DFT results

When Be2C (Fm-3m) is calculated with BLYP, the bulk modulus B_0 is 196 GPa.
When lanthanum hexaboride (Pm-3m, cubic) is calculated with r2SCAN+D4, the bulk modulus B_0 is 183 GPa. In experiments on it, the bulk modulus is 170 GPa (200 K, from elastic constants).
When marcasite-type iron diselenide (Pnnm, orthorhombic) is calculated with r2SCAN+D4, the bulk modulus B_0 is 128 GPa. Experimentally, it has a bulk modulus of 121.6 GPa (marcasite type (ferroselite), single crystal, 298 K, second-order Birch-Murnaghan fit to 46 GPa, X-ray diffraction under pressure).
When beryllium telluride (F-43m, cubic) is calculated with r2SCAN0, the bulk modulus B_0 is 62 GPa. Experiment gives it a bulk modulus of 66.8 GPa.
When rock-salt nickelous oxide is calculated with optB88-vdW, the bulk modulus B_0 is 201 GPa. When NiO (Fm-3m) is measured, the bulk modulus is 195 GPa (bunsenite, periclase group, adiabatic, from compression data, Birch-Murnaghan fit).
We ran PBE0 on magnesium monoxide (Fm-3m, cubic) and found that its bulk modulus B_0 is 167 GPa. In experiments on it, the bulk modulus is 163 GPa (300 K, adiabatic).
When CsH2PO4 (P21/m) is calculated with MS2, the bulk modulus B_0 is 22 GPa.
We ran SCAN on KI (Fm-3m) and found that its bulk modulus B_0 is 13 GPa. As measured, it has a bulk modulus of 12.4 GPa (rock-salt).
We ran PBE+D3 on paraelectric antimony sulphoiodide and found that its bulk modulus B_0 is 22 GPa.
We ran PET-MAD, Reuss's bound at 300 K, on a structure that the potential relaxed and DFT didn't on chalcopyrite zinc silicon diphosphide and found that its bulk modulus B_0 is 80 GPa. Measurements on ZnSiP2 (I-42d) find a bulk modulus of 97.5 GPa (powder).
We ran PBE on bixbyite In2O3 (Ia-3) and found that its bulk modulus B_0 is 143 GPa. Experimentally, it has a bulk modulus of 194.24 GPa (cubic).
We ran OFR2 on 1T-titanium(IV) selenide and found that its bulk modulus B_0 is 32 GPa.